{"compound": "TaNbCN", "space_group": "No. 123", "system": "+1.2% biaxial strain parallel to (100)", "method": "PBEsol", "volume [Å^3/atom]": 11}
{"compound": "Zn2SSe", "space_group": "No. 160", "method": "LDA", "volume [Å^3/atom]": 20}
{"compound": "TaCuS2", "space_group": "P63mc", "method": "PET-OMAD-S (machine-learned potential)", "volume [Å^3/atom]": 16}
{"compound": "LiCrRu2", "space_group": "No. 225", "system": "+1% biaxial strain parallel to (001)", "method": "PET-MAD-S 1.6 (machine-learned potential)", "volume [Å^3/atom]": 12}
{"compound": "YSc6N7", "space_group": "No. 12", "system": "+2% biaxial strain parallel to (010)", "method": "PBEsol", "volume [Å^3/atom]": 12}
{"compound": "W3MoS4Se4", "space_group": "No. 25", "system": "-1% biaxial strain parallel to (010)", "method": "PET-OMat-S+D3(BJ) (machine-learned potential)", "volume [Å^3/atom]": 18}
{"compound": "Ga2AlAs3", "space_group": "No. 156", "method": "GFN1-xTB (tight binding)", "volume [Å^3/atom]": 23}
{"compound": "HfWO5", "space_group": "No. 31", "method": "PBE", "volume [Å^3/atom]": 15}
{"compound": "calcite-type magnesium carbonate", "lab value": "volume = 9.32 Å³/atom (diffraction)", "method": "optB88-vdW", "volume [Å^3/atom]": 9}
{"compound": "Ag6SbAsO8", "space_group": "No. 195", "method": "MACE-MPA-0 (machine-learned potential)", "volume [Å^3/atom]": 16}
{"compound": "Mg2PdAg", "space_group": "No. 123", "method": "PBE", "volume [Å^3/atom]": 17}
{"compound": "L12 NbCo3", "system": "P = 7.5 GPa", "method": "PET-OMat-S (machine-learned potential)", "volume [Å^3/atom]": 12}
{"compound": "Gd2O3 (gadolinium oxide)", "space_group": "No. 115", "lab value": "Gd2O3 (Ia-3): volume = 15.70 Å³/atom (diffraction)", "method": "AM05+U", "volume [Å^3/atom]": 16}
{"compound": "thiospinel CuTi2S4", "space_group": "No. 227", "lab value": "volume = 17.89 Å³/atom (293 K, diffraction)", "method": "MACE-MPA-0 (machine-learned potential)", "volume [Å^3/atom]": 18}
{"compound": "TiCoCuAl", "space_group": "No. 25", "method": "PBEsol", "volume [Å^3/atom]": 13}
{"compound": "rutile titanium dioxide", "space_group": "No. 136", "lab value": "volume = 10.39 Å³/atom (diffraction)", "method": "vdW-DF-cx", "volume [Å^3/atom]": 10}
{"compound": "SnRuAs2", "space_group": "No. 160", "method": "TPSS", "volume [Å^3/atom]": 24}
{"compound": "PbCd2SSe2", "space_group": "P-3m1", "system": "+3.6% biaxial strain in the (0001) plane", "method": "AM05", "volume [Å^3/atom]": 24}
{"compound": "Ag4Cu5Sn2Sb", "space_group": "Cm", "system": "-4.5% biaxial strain in the (001) plane", "method": "PET-MAD-S 1.6 (machine-learned potential)", "volume [Å^3/atom]": 16}
{"compound": "HfTi3Si4", "space_group": "No. 6", "system": "Pm ordered phase, 30% dissimilar pairs", "method": "PET-OMAD-S (machine-learned potential)", "volume [Å^3/atom]": 15}
{"compound": "ScAsO4 (scandium arsenate)", "space_group": "No. 82", "method": "PBEsol", "volume [Å^3/atom]": 23}
{"compound": "BaPbSn2O6", "space_group": "Amm2", "method": "PBE", "volume [Å^3/atom]": 14}
{"compound": "Sn4SiGe5", "space_group": "No. 44", "system": "under uniaxial strain of -1.5% in the [010] direction", "method": "r²SCAN", "volume [Å^3/atom]": 27}
{"compound": "Hf2AlTiC4", "space_group": "Pmmm", "system": "+1% uniaxial strain along [100]", "method": "PET-OMAD-S (machine-learned potential)", "volume [Å^3/atom]": 11}
{"compound": "CdMgS2", "space_group": "No. 156", "method": "PBEsol", "volume [Å^3/atom]": 24}
{"compound": "WMoS3Se", "space_group": "No. 156", "system": "P = 3 GPa", "method": "PBE+D3(BJ)", "volume [Å^3/atom]": 17}
{"compound": "BaZrPb2Se7", "space_group": "No. 74", "system": "P = 4.5 GPa", "method": "PBEsol", "volume [Å^3/atom]": 27}
{"compound": "GaAlN2", "space_group": "No. 123", "system": "under uniaxial strain of -2% in the [001] direction", "method": "PET-OMAD-S (machine-learned potential)", "volume [Å^3/atom]": 9}
{"compound": "Sr2NbSnO6", "space_group": "No. 123", "method": "MACE-MPA-0 (machine-learned potential)", "volume [Å^3/atom]": 14}
{"compound": "CoNiGe2", "space_group": "Pmc21", "method": "MACE-MPA-0 (machine-learned potential)", "volume [Å^3/atom]": 13}
{"compound": "SnS2 (tin disulfide)", "space_group": "No. 227", "method": "PBEsol", "volume [Å^3/atom]": 23}
{"compound": "Nb3CN2", "space_group": "No. 12", "method": "PBE", "volume [Å^3/atom]": 11}